At the r2SCAN+SOC level, W substituting for Zr (next to 6 N) in HfZr3CN3 in P4mm (1 in 12) shows a N(E) within ~0.4 eV of E_F of 0.288 states/eV per atom.

At the r2SCAN+SOC level, the RbNaZnS₂ (001) surface in C2/c (10.6 Å film) shows a theoretical VBM–CBM gap of 2.70 eV.

According to DFT (PBEsol), the LaGa₆ (101) surface in P4/nbm (4.7 Å film) has a mean nearest-neighbour distance of 2.560 angstrom, a height difference between the highest and lowest nuclei in the film of 3.763 angstrom and a shortest interatomic distance of 2.432 angstrom.

According to hybrid DFT (HSE06), YGaGe in P3m1 has a N(E) within ~0.4 eV of E_F of 0.154 states/eV per atom.

At the HISS level, the Pd_Ni defect (13-fold site) in Ni₈N in Fm-3m (1 in 32) (remark: doubtful: the cells may be in different spin or electronic states, so their differences needn't come from the stated change) shows a cell spin magnetic moment of 20.98 Bohr magnetons and a largest on-site spin moment of 0.934 Bohr magnetons.

At the r2SCAN+rVV10 level, Pt₃SSe₂Te₃ in Cm shows a unit-cell edge length a of 12.21 angstrom, a length of lattice vector b of 3.877 angstrom, a c of 8.454 angstrom, a ρ of 9.634 g/cc, a mean nearest-neighbour distance of 2.568 angstrom and a β angle of the conventional unit cell of 94.14 °.

At the hybrid DFT (HSE06) level, the Rb₂Au₂SeTe (010) surface in Amm2 (10.5 Å film) shows a mean nearest-neighbour distance of 2.807 angstrom, a height difference between the highest and lowest nuclei in the film of 7.433 angstrom and a shortest interatomic distance of 2.440 angstrom.

At the hybrid DFT (HSE06) level, the (11-20) surface of InAlPSb in R3m (6.3 Å film) (remark: doubtful: it includes the strain energy of another functional's geometry) shows an E_surf of 0.44 J m-2.

According to DFT (r2SCAN), the MgTiZn₂ (110) surface in Fm-3m (11.1 Å film) has a N(E) within ~0.2 eV of E_F of 0.609 states/eV per atom.

At the BLYP level, the MgV₂Ir₃ (101) surface in P4/mmm (8.2 Å film) shows a N(E) within ~0.2 eV of E_F of 0.861 states/eV per atom.

At the DFT (LDA) level, MoOCl₃ in P2₁/c shows a largest on-site spin moment of 0.756 Bohr magnetons.

Measurements on undoped HgO (Pnma) find a band gap of 2.2 eV (at an unstated temperature). According to HSE06+D3, the Zn_Hg defect in HgO in P3₂21 (1 in 12) has a theoretical largest gap near E_F of 2.302 eV and a theoretical electronic gap between occupied and empty levels of 2.302 eV.

At the TASK level, the Ba₂HgPSb (100) surface in P2₁/m (7.6 Å film) shows an IP of 2.68 eV.

At the DFT (r2SCAN) level, the Mg_In defect in InSnSb in P6₃mc (25% Mg) shows a unit-cell edge length a of 4.292 angstrom, a c of 11.08 angstrom, a mean dopant-site bond length (CN = 6) of 3.072 angstrom and a relative change in volume per atom of -1.559 %.

At the DFT (PBEsol) level, the Mn_Cr defect in MoCr₄Pt in F-43m (1 in 16) shows a N(E) within ~0.4 eV of E_F of 0.929 states/eV per atom.

According to OFR2, the Sn_Al defect (next to 12 Al) in Cu₂Al₅ in R-3m (1 in 35) has a N(E) within ~0.4 eV of E_F of 0.351 states/eV per atom.

According to DFT (PBEsol), the Fe₅Co₄Pd (101) surface in P4/m (10.4 Å film) (remark: doubtful) has a spin polarization near the Fermi level of -56.84 %.

According to DFT (PBEsol), the (11-20) surface of Pt3Ni4 in R-3m (4.0 Å film) has an E_surf of 2.35 J m-2.

At the hybrid DFT (HSE06) level, the (100) surface of SrY4Se5 in C2/m (11.8 Å film) (remark: doubtful: it includes the strain energy of another functional's geometry) shows an E_surf of 0.87 J m-2.

According to vdW-DF-cx, the Ti₃W (001) surface in Cmcm (4.4 Å film) has a N(E) within ~0.2 eV of E_F of 1.588 states/eV per atom.

According to DFT (PBEsol), the F_Cl defect (3-fold site) in Na₂Mn₃Cl₈ in R-3m (1 in 16) has a cell spin magnetic moment of 30 Bohr magnetons.

At the DFT (PBEsol) level, YPo in Fm-3m shows an E_form of -0.99 eV atom⁻¹.

At the BEEF-vdW level, the Au₇Ag₅ (010) surface in C2/m (13.0 Å film) shows a theoretical VBM–CBM gap of 0.00 eV.

According to DFT (LDA), V₂Sn₂S₃Se₅ in Cm has a magnetic moment per atom of 0.00 Bohr magnetons per atom.

According to DFT (r2SCAN), a sheet of MgSc2Br6 in C2/m (1 layer) (remark: doubtful: it includes the strain energy of another functional's geometry) has an E_form of -1.83 eV atom⁻¹.

At the r2SCAN+D3(BJ)-ATM level, the Cd_Al defect (site 4 of 5) in Ti₄CuAl₅ in P3m1 (1 in 20) shows an energy of substitution of 0.97 eV.

At the SevenNet-l3i5+D3(BJ) (machine-learned potential) level, Ca₈BiAs₃O₂ in Amm2 shows an E_form of -1.73 eV atom⁻¹.

According to SG4, a (11-20) film of Zr₂InN (about 10 Å thick (on the ordered crystal's own axes)) has a N(E) within ~0.2 eV of E_F of 0.437 states/eV per atom.

At the hybrid DFT (HSE06) level, the neutral Sb_In defect (site 3 of 8) in In₈P₆AsSb in Pm (32-atom cell) shows a theoretical largest gap near E_F of 0.235 eV and a theoretical electronic gap between occupied and empty levels of 0.235 eV.

According to r2SCAN+D3(BJ), the CuGaAl (100) surface in P4/nmm (4.1 Å film) has an E_surf of 1.42 J m-2.

At the BLYP level, the Ti_Ir defect in NaBaIrH₆ in F-43m (1 in 4) shows a cell spin magnetic moment of 1 Bohr magnetons and a largest on-site spin moment of 0.730 Bohr magnetons.

According to SevenNet-0 (machine-learned potential), Li2NbVSe4 in P-6m2 (remark: without LO-TO splitting) has a highest optical phonon frequency at Γ of 301 cm^-1.